Ba3Pb2(BO3)3Cl (C2221) by r2SCAN -> average volume per atom 16.7 A^3/atom [measured: volume = 16.68 Å³/atom (296 K, diffraction)]